Calculated properties

| crystal | symmetry | system | lab value | method | remark | result |
|---|---|---|---|---|---|---|
| KF (potassium fluoride) | - | (110) thin film, ~11 Å thick, outermost K replaced by Na | - | r²SCAN | - | ionisation energy 6.63 eV |
| MgCd3O4 | Amm2 | (010) surface, 4.3 Å film | - | PBE+D3(BJ) | doubtful: it includes the strain energy of another functional's geometry | surface energy γ 2.20 J/m² |
| trigonal ordered In0.25Ga0.75As0.5Sb0.5 | #156 | (11-20) facet, 4.3 Å thick layer | - | GGA-PBEsol | - | conduction band minimum below the vacuum level 3.66 eV |
| cubic LiAgTe | #216 | (110) facet, 9.2 Å thick layer | - | GGA-PBE | - | ionisation energy 4.32 eV |
| fluorite cadmium fluoride | #225 | (110) facet, 3.8 Å thick layer | - | r2SCAN+D3(BJ) | - | surface energy γ 0.70 J/m² |
| trigonal ordered Sn0.25Ge0.75 | #156 | (11-20) facet, film thickness: 4.2 Å, termination: H | - | GGA-PBE | - | calculated E_g 2.53 eV |
| cubic gallium arsenide | - | - | volume = 22.59 Å³/atom (diffraction) | MACE-MPA-0 (machine-learned potential) | - | V/N 23.6 Å3/atom |
| Zr8N5 | P-4m2 | - | - | r²SCAN | - | DOS within ~0.4 eV of E_F 0.458 states/eV per atom |
| face-centered cubic magnesium | - | (001) facet, 20.3 Å thick layer | - | GGA-PBE | - | mean NN distance 3.179 angstrom; film thickness t from the outermost nuclear positions 17.92 angstrom; separation of the closest pair of atoms 3.173 angstrom |
| monoclinic In2GaN2As | #5 | O_N center (next to 2 Ga and 2 In), 1/10 substitution | - | r²SCAN | doubtful: it includes the strain energy of another functional's geometry | substitution energy E_sub -2.77 eV |
| trigonal InAlNSb | #156 | (11-20) facet, 7.8 Å thick layer | - | GGA-PBEsol | - | surface energy γ 0.21 J/m² |
| trigonal C5Si7 | #156 | H_C center (site 5 of 5), 20% H doping | - | GGA-PBEsol | - | DOS within ~0.4 eV of E_F 0.126 states/eV per atom |